Computed values

r²SCAN run on Pt2Tl2O7 pyrochlore, (211)-oriented surface (remark: may be polar) finished: surface energy per unit area = 1.83 J/m2
HSE run on AlAsO3 (aluminum arsenite) (R-3) finished: computed band gap = 5.23 eV
r2SCAN+U run on NiTeO3 (nickel tellurite) (Pnma) finished: wavenumber of the strongest IR band = 599 cm-1, maximum IR mode intensity = 659 km/mol per formula unit, ΣI_IR/V (all modes) = 63.96 km/mol per Å³, relative contribution of the strongest band to the total infrared intensity = 18 %, maximum zone-center phonon frequency without the nonanalytic correction = 696 cm-1
isotropic Eliashberg theory in PBEsol, with spin-orbit coupling run on Bi2ReZr6 (P-62m) finished: isotropic Migdal–Eliashberg critical temperature including the spin-orbit interaction = 5.0 K
r²SCAN run on Al4Cu2Li3 (P-3m1) finished: computed band gap = 0.00 eV
AMSET (on r2SCAN's bands) run on carlfriesite (CaTe3O8) finished: electron mobility in the photodiode = 47.8 cm2/V·s, photodiode hole mobility μh = 11.1 cm2/V·s
r²SCAN run on CrFeY2O6 (P21/c), (111)-oriented surface finished: ionisation energy = 5.20 eV
r²SCAN run on TlPt3 (Pm-3m) finished: net spin moment = 0.00 μ_B/atom
r2SCAN+rVV10 run on GaSrGeH (P3m1) finished: largest principal value of the r2SCAN BTE lattice thermal conductivity tensor at 300 K = 10.81 W m⁻¹ K⁻¹
r²SCAN run on MnPd4Au3 (I4/mmm) finished: average interband ε2 from 800 to 2500 nm = 27.1, mean absorption cross section per unit volume of a small sphere in water at wavelengths from 700 to 1350 nm = 5.6 μm² per μm³, mean absorption cross section per unit volume of a small sphere in water at wavelengths from 400 to 700 nm = 17.7 μm² per μm³
an optimally tuned hybrid (PBE-based, with a spin-orbit correction) run on 3R-ScAgO2 finished: computed Eg^dir − Eg (optimally tuned hybrid) = 0.62 eV
r²SCAN run on Ni3Sr2Ge5 (Ibam) finished: bulk modulus = 88 GPa
anisotropic Eliashberg theory in r2SCAN run on Pd3S2 (R32) finished: anisotropic Eliashberg Tc (r2SCAN, with any spin-orbit correction) = 0.0 K
r2SCAN+DMFT at 600 K with a fixed double counting, paramagnetic, from the conductivity under 0.5 eV run on Ni5Fe4 (I4/mmm) finished: DMFT plasma energy from the partial conductivity sum rule with a cutoff of 0.5 eV = 5.14 eV
r2SCAN, from the Fermi surface run on Al4PdSr (Pmma) finished: direction-averaged plasma frequency = 3.27 eV
r2SCAN+rVV10 run on Cd5SeS4 (Cmc21) finished: shear modulus = 15 GPa, Young's modulus (Y) = 43 GPa
r2SCAN+rVV10 run on TiSn4O10 (P-1) finished: formation energy from the elements = -2.22 eV/atom
HSE run on HfP2S6 (Fdd2) finished: computed band gap = 3.24 eV
Boltzmann equation in r2SCAN+U run on MnMg6O8 (Fm-3m) finished: relative contribution of phonon coherences to the lattice thermal conductivity at 300 K (BTE, r2SCAN+U) = 3.86 %, mean relative phonon linewidth at 300 K (BTE, r2SCAN+U) = 0.88 %
r2SCAN+rVV10 run on TiZr3Sr4O12 (P-1) finished: average volume per atom = 13.3 Å3/atom
linear response in r2SCAN run on Sn2Ba3N2 (P21/m) finished: λe-ph = 0.20
r²SCAN run on InPd2Y (Fm-3m) finished: average volume per atom = 19.3 Å3/atom
r2SCAN+rVV10 run on ScBi3S6 (R-3) finished: shear modulus = 16 GPa, Young's modulus (Y) = 44 GPa
r2SCAN+rVV10 run on SrTe3O8 (P42/m) finished: average volume per atom = 13.1 Å3/atom; vs experiment: volume = 13.15 Å³/atom (295 K, diffraction)
r2SCAN+rVV10 run on PtCs2I4 (P4/mmm) finished: net spin moment = 0.00 μ_B/atom
r²SCAN run on SnCaBa (Pnma) finished: lattice thermal conductivity along the a axis at 300 K from the Boltzmann transport equation with r2SCAN = 1.50 W m⁻¹ K⁻¹, lattice thermal conductivity along the b axis at 300 K (BTE, r2SCAN) = 1.78 W m⁻¹ K⁻¹, phonon thermal conductivity along the c axis at 300 K from r2SCAN Boltzmann transport calculations = 1.50 W m⁻¹ K⁻¹, cutoff MFP giving half of the total lattice thermal conductivity at 300 K by the BTE with the r2SCAN meta-GGA = 25.8 nm, average LTC at 300 K excluding isotope scattering, from r2SCAN Boltzmann transport calculations = 1.62 W m⁻¹ K⁻¹, four-phonon contribution to the total scattering rate of heat-carrying phonons at 300 K (BTE, r2SCAN) = 10.7 %
HSE run on YLa3O6 (R-3) finished: computed smallest valence-to-conduction band separation at the same k-point = 5.39 eV, computed band-gap energy (incl. SOC) = 5.37 eV, crystallographic density Dx = 5.75 g/cm^3, formation energy ΔEcp relative to the most competing phases = 1 meV atom⁻¹
r²SCAN run on La5AsS4 (I4/mmm), (001)-oriented surface finished: work function = 2.08 eV
r²SCAN run on HfGaGe (Cmcm) finished: rms Fermi velocity = 7.19 10⁵ m/s, plasma frequency along the a axis = 5.60 eV, b-axis plasma energy ħω_p = 4.12 eV, ħω_p,c = 5.71 eV
r²SCAN run on Sn2Zr (Fddd) finished: net spin moment = 0.00 μ_B/atom
HSE06+D3 run on AlNaS2 (I-42d) finished: computed smallest valence-to-conduction band separation at the same k-point = 4.90 eV, crystallographic density Dx = 2.22 g/cm^3, formation energy ΔEcp relative to the most competing phases = 37 meV atom⁻¹
r2SCAN with the coupling to phonons run on Cd3RhLa (Pnma), spin-orbit: if heavy finished: r2SCAN electronic specific heat coefficient γ, including any spin-orbit correction = 10.89 mJ/(mol K²)